In experiments on AlAs (F-43m), the volume is 22.67 Å³/atom (diffraction). At the DFT (PBEsol) level, NiAs-type AlAs shows a mean atomic volume of 18.1 Å³ per atom.